Simulation summary

MnSiN<sub>2</sub> (space group Pna2<sub>1</sub>)
functional: PBEsol
computed widest gap near the Fermi level: 1.456 eV
computed gap between filled and empty levels: 1.456 eV
measured: band gap 3.5 eV (powder, diffuse reflectance)

Sr<sub>2</sub>HfTiO<sub>6</sub> (space group I4/m), Nb dopant on a Ti site, 1 in every 4 substituted
functional: PBEsol
remark: doubtful
net spin moment of the cell: 0.254 μB
largest spin moment on one atom: 0.037 μB

L12 Fe<sub>3</sub>Pt(111) (space group Pm-3m), thickness t = 6.5 Å
functional: PBE
surface energy: 1.90 J/m²

Sr<sub>2</sub>CrHfO<sub>6</sub> (space group Fm-3m), Sb dopant on a Cr site, 1 in every 4 substituted
functional: PBEsol
density of states within about 0.4 eV of the Fermi level: 0.249 states/eV per atom
spin polarisation near the Fermi level: 100 %
net spin moment of the cell: 7 μB
largest spin moment on one atom: 2.147 μB

MnCo3 (space group P4/mmm), (110) surface, 7.9 Å film
functional: PBEsol
density of states within about 0.2 eV of the Fermi level: 1.188 states/eV per atom
spin polarisation near the Fermi level: -34.88 %
largest spin moment on one atom: 3.441 μB

SrH<sub>2</sub>(111) (space group Fm-3m), thickness t = 10.2 Å
functional: PET-OMAD-S (machine-learned potential)
surface energy: 0.37 J/m²

RbZn<sub>4</sub>As<sub>3</sub> (space group P4/mmm)
functional: r²SCAN
lattice constant a: 4.150 Å
lattice constant c: 10.41 Å
measured: a = 4.171, c = 10.355 Å (200 K, diffraction)

Ca<sub>2</sub>As(100) (space group I4/mmm), thickness t = 4.6 Å
functional: PBE
ionization potential: 2.52 eV

beta-CsCrCl<sub>3</sub>(100), thickness t = 12.4 Å
functional: r²SCAN
remark: not the ground state
ionization potential: 3.57 eV

HgCd(11-20) (space group R-3m), thickness t = 14.2 Å
functional: SevenNet-0 (machine-learned potential)
surface energy: 0.20 J/m²

BaFe2PAs (space group I4mm), Sr substituting for Ba, 1 in 5
functional: PBEsol
density of states within about 0.4 eV of the Fermi level: 0.702 states/eV per atom

Ni<sub>2</sub>B (space group I4/mcm), C dopant on a B site, 1 in every 8 substituted
functional: WC
density of states within about 0.4 eV of the Fermi level: 0.658 states/eV per atom

ZnN<sub>2</sub>O<sub>6</sub> (space group Pa-3)
functional: HSE06@PBE
computed widest gap near the Fermi level: 5.543 eV
computed gap between filled and empty levels: 5.543 eV

GeSi2C2Sn (space group P3m1)
functional: PBE
lattice constant a: 3.526 Å
lattice constant c: 8.829 Å
density: 4.743 g/cm³
mean distance to the nearest neighbour: 2.007 Å
shortest distance between two atoms: 1.873 Å

rutile-type SiO<sub>2</sub>(001), thickness t = 6.7 Å
functional: PBEsol
ionization potential: 6.84 eV
measured: SiO2 (amorphous): ionisation energy 9.4 eV

AlBN2, (010) film, about 10 Å thick (on the ordered crystal's own axes)
functional: PBE
electron affinity: 3.10 eV

InGaMgO<sub>4</sub> (space group R3m), neutral In-on-Ga antisite, 28-atom host supercell
functional: HSE06@PBE
computed widest gap near the Fermi level: 3.558 eV
computed gap between filled and empty levels: 3.558 eV

TiMoTe<sub>4</sub> (space group P-6m2), vanadium dopant on a Ti site, 25% V substitution
functional: rVV10
density of states within about 0.4 eV of the Fermi level: 0.412 states/eV per atom
spin polarisation near the Fermi level: 22.76 %
net spin moment of the cell: 1.684 μB
largest spin moment on one atom: 1.162 μB

WTiO<sub>4</sub>(100) (space group Pmn2<sub>1</sub>), thickness t = 8.5 Å
functional: r²SCAN
density of states within about 0.2 eV of the Fermi level: 0.345 states/eV per atom

Ba<sub>2</sub>SnO<sub>4</sub> (space group I4/mmm)
functional: PBE
lattice constant a: 4.224 Å
lattice constant c: 13.44 Å
density: 6.335 g/cm³
mean distance to the nearest neighbour: 2.263 Å
shortest distance between two atoms: 2.092 Å
measured: a = 4.14, c = 13.295 Å (K2MgF4 type); Ba2SnO4 (I4/mmm): density 6.4 g/cm³ (nanostructure, experimental, nanocrystalline powder, hydrostatic in toluene)

InCu3O2 (space group R-3m), (0001) surface, 13.0 Å film
functional: PBE
computed band gap: 0.32 eV

W<sub>2</sub>MoN<sub>3</sub> (space group P-6m2), neutral N vacancy defect (next to 6 W), 24-atom host supercell, chemical potentials taken from the elemental phases
functional: PBE
remark: doubtful: it includes the strain energy of another functional's geometry
defect formation energy: 0.63 eV

β-Sn<sub>3</sub>N<sub>4</sub>(10-10), thickness t = 7.6 Å
functional: r²SCAN+rVV10
electron affinity: 6.06 eV

Ti<sub>8</sub>C<sub>5</sub> (space group R-3m), O dopant on a C site (site 2 of 3), 1 in every 10 substituted
functional: PBEsol
density of states within about 0.4 eV of the Fermi level: 0.461 states/eV per atom

In, (001) film, ≈13 Å thick, In → Ag substitution at the outermost In sites
functional: PBE
mean distance to the nearest neighbour: 2.968 Å
height between the outermost atoms: 9.676 Å
distance from a replaced site to the nearest atom of the rest of the film: 2.867 Å

Al<sub>2</sub>PAs (space group C2)
functional: PBE
volume: 22.1 Å³ per atom

Cr4S3Se3 (space group R3)
functional: r²SCAN
largest spin moment on one atom: 2.982 μB

B<sub>2</sub>NP(11-20) (space group R3m), thickness t = 4.4 Å
functional: PBE
surface energy: 0.88 J/m²

W<sub>2</sub>CoIr<sub>3</sub> (space group R-3m)
functional: rVV10
remark: not the ground state; doubtful: the result may owe much to the strain of another method's geometry
net moment: 0.20 μB per atom

Ag<sub>5</sub>Pb<sub>2</sub>O<sub>6</sub> (space group P-31m), In dopant on an Ag site (3-fold site), 1 in every 10 substituted
functional: PBEsol
remark: doubtful: the average over energy may be far from the value at the Fermi level itself, and can even change the other way
density of states within about 0.4 eV of the Fermi level: 0.157 states/eV per atom

GeSiC<sub>2</sub> (space group P6<sub>3</sub>mc), neutral O at an interstitial site, 32-atom host supercell, chemical potentials taken from the elemental phases
functional: PBEsol
defect formation energy: 0.77 eV

WRuN(100) (space group P4/nmm), thickness t = 7.1 Å
functional: r²SCAN
work function: 4.59 eV